Crystal & Symmetry & measured & Method & Remark & Heat of formation [eV per atom] \\
\hline
Ni3Pd & Cmmm & - & DFT-PBE & doubtful: it includes the strain energy of another functional's geometry & 0.07 \\
O8SnTi2Zr & Imm2 & - & WC & - & -2.87 \\
Au2GaS4Sc & P-3m1 & - & DFT-PBE & - & -0.81 \\
Ge2S3Sn & I4/mmm & - & SevenNet-0 (machine-learned potential) & - & -0.23 \\
MgPbSe2 & P-6m2 & - & SevenNet-l3i5 (machine-learned potential) & doubtful: it includes the strain energy of another functional's geometry & -0.67 \\
NaO4PbV & Pnma & - & PBE+U & - & -2.15 \\
Ge2O8SiSn & Pmmn & - & DFT (LDA) & doubtful: it includes the strain energy of another functional's geometry & -2.28 \\
HfTi2MoSi4 & Pmmm & - & DFT-PBE & - & -0.38 \\
AsAu3IRb & P3m1 & - & DFT-PBEsol & - & -0.24 \\
Hf3O8Zr & Amm2 & - & SevenNet-l3i5 (machine-learned potential) & - & -3.45 \\
BClLi4N2 & P4/mmm & - & PET-MAD-S 1.6 (machine-learned potential) & - & -1.03 \\
In5AlN6 & Cm & - & MACE-MPA-0 (machine-learned potential) & - & -0.17 \\
β-N4Sn3 & P6_3/m & - & DFT-PBEsol & - & 0.15 \\
Ca5Cr5O14 & P-3m1 & - & PBE+U & - & -2.61 \\
OPtTe & P3m1 & - & DFT (LDA) & - & -0.44 \\
LaNiSi & I41md & - & DFT-PBE & - & -0.69 \\
CsTe2O6 & R-3m & - & MACE-MPA-0 (machine-learned potential) & doubtful & -1.37 \\
GaInSb2 & P3m1 & - & PET-OMAD-S (machine-learned potential) & - & -0.08 \\
C2NbSi & P3m1 & - & TPSS & doubtful: it includes the strain energy of another functional's geometry & -0.04 \\
rock-salt InP & Fm-3m & InP (F-43m): formation enthalpy -75 kJ/mol (298 K, thermochemical tables) & DFT-PBE & - & 0.01 \\
HfSi2V & Cmmm & - & DFT-PBE & - & -0.31 \\
LaNdH6 & R-3m & - & PET-OMat-S (machine-learned potential) & - & -0.58 \\
AlBC2Na2 & P-6m2 & - & DFT-PBEsol & doubtful & 0.40 \\
TiRuIrAl & P4mm & - & DFT-PBE & - & -0.89 \\
S3Se4TeTl8 & P3m1 & - & r2SCAN+D3(BJ) & - & -0.22 \\
Ti6FeTeS & P-6 & - & DFT-r2SCAN & - & -0.58 \\
TiNbSi4 & F222 & - & DFT-PBE & doubtful: it includes the strain energy of another functional's geometry & -0.55 \\
Co6Ge6Li & P6/mmm & - & DFT-PBE & - & -0.26 \\
CaMg2Tb2Mn13 & R-3m & - & DFT-PBE & - & 0.18 \\
AsPTa2 & Imm2 & - & PET-OMAD-S (machine-learned potential) & - & -0.81 \\
CGeO8Si2 & P3 & - & DFT-PBE & - & -1.98 \\
Au4Co2Fe & R-3m & - & DFT-PBE & - & 0.26 \\